DFT results

With PET-OMat-S (machine-learned potential), we obtain for CaPb3 [Pm-3m] ((001) in-plane biaxial strain of -1%) a volume of 31 Å³/atom. Measurements on unstrained CaPb3 (Pm-3m) find a volume of 29.25 Å³/atom (diffraction).
With GLLB-SC, we obtain for potassium metaniobate (KNbO3) [P4mm] (under biaxial strain of +2% in the (110) plane, other dimensions fixed) (remark: doubtful) a hole mass (harmonic mean over directions) of 1.776 m_e.
With MACE-MPA-0+D3(BJ) (machine-learned potential), we obtain for CaZnAsI [R-3m] ([1-100], [0001] shear strain component = +1.8%) an energy relative to the unstrained cell of 0.275 meV/atom and a shear stress of 0.171 GPa.
Calculations on Fe2GaSi [P4/mmm] with r2SCAN yield a net magnetic moment of 0.0 μB/atom.
Calculations on PuIr2Si2 [P4/nmm] (+1.5% uniaxial strain along [110]) with PBEsol (remark: not the ground state) yield a mean transverse strain of -0.489 %.
Calculations on Hf2WCr2Mo [C2/m] with PBEsol yield a density of states within about 0.2 eV of the Fermi level of 0.551 states/eV per atom.
With HSE06+D3, we obtain for C7H5As [Pc] (remark: doubtful) a hole mass (harmonic mean over directions) of 1.976 m_e.
Calculations on Sb2InSe4Cl [C2/m] with r2SCAN0 yield a calculated band gap of 2.4 eV.